Calculations on MgTi2O2(PO4)2 in P2_1/c with HSE yield a calculated E_g (direct) of 5.19 eV. In experiments on it, the band gap is 3.37 eV (powder, diffuse reflectance).
Calculations on PdO in Fm-3m with r²SCAN yield a formation energy from the elements of -0.2 eV atom⁻¹. Experiment gives PdO (P42/mmc) a formation enthalpy of -115.5 kJ/mol, or -0.5985 eV/atom (298.15 K).
Calculations on a (10-11) slab of Nb5GaGe3 in P6_3/mcm with r²SCAN yield a work function φ of 4.1 eV.
With r²SCAN, we obtain for Ce6Pd16Al7 in Fm-3m an atomic volume of 18 Å3/atom.